{"formula": "tetragonal AlGeNaO₄", "sg": "I4̄", "case": "using the NaGaGeO₄ cell parameters", "xc": "evGW0@PBEsol", "calculated smallest direct gap [eV]": 7.521}
{"formula": "tetragonal AgInS₄Zn₂", "sg": "I4̄2m", "xc": "HSE", "calculated smallest direct gap [eV]": 2.204}
{"formula": "Ca3Ti2O7", "sg": "I4/mmm", "case": "on the lattice of Sr3Ti2O7", "xc": "optB86b-vdW+U", "calculated smallest direct gap [eV]": 2.693, "experiment": "unstrained Ca3Ti2O7 (Cmc21): band gap = 3.94 eV (single crystal, 300 K, optical absorption)"}
{"formula": "orthorhombic F₃Sb", "sg": "Ama2", "xc": "B3PW91", "calculated smallest direct gap [eV]": 6.465}
{"formula": "orthorhombic Al₄As₄BSb", "sg": "Imm2", "xc": "HSE", "calculated smallest direct gap [eV]": 1.156}
{"formula": "rhombohedral Ba₂LaNbO₆", "sg": "R3̄", "case": "biaxial ε_∥ = +0.8%, (0001) plane", "xc": "HSE", "calculated smallest direct gap [eV]": 4.684}
{"formula": "Ba2TlTaO6", "sg": "Fm-3m", "case": "-0.8% uniaxial strain along [001]", "xc": "r2SCANh", "calculated smallest direct gap [eV]": 4.065, "energy relative to the unstrained cell [meV/atom]": 0.666, "uniaxial stress, positive in tension [GPa]": -1.475}
{"formula": "KBa2AsO5", "sg": "Immm", "xc": "revPBE0", "calculated smallest direct gap [eV]": 4.765}